| formula | space group | system | theory | calculated band-gap energy [eV] | experimental value |
|---|---|---|---|---|---|
| In2O3 | P6_3/mmc, hexagonal | at 2 GPa | BLYP | 0.38 | In2O3 (cubic bixbyite, Ia-3) at ambient pressure: band gap 2.7 eV (single crystal, photoemission) |